First-principles data

Task: estimate the PBEsol result for tetragonal tantalum (space group P42/mnm, #136) (uniaxial strain ∥ [001]: -2%).
Answer: volume per atom 17.9 A^3/atom
Measurements on unstrained Ta (P-421m) find a volume of 18.34 Å³/atom (diffraction).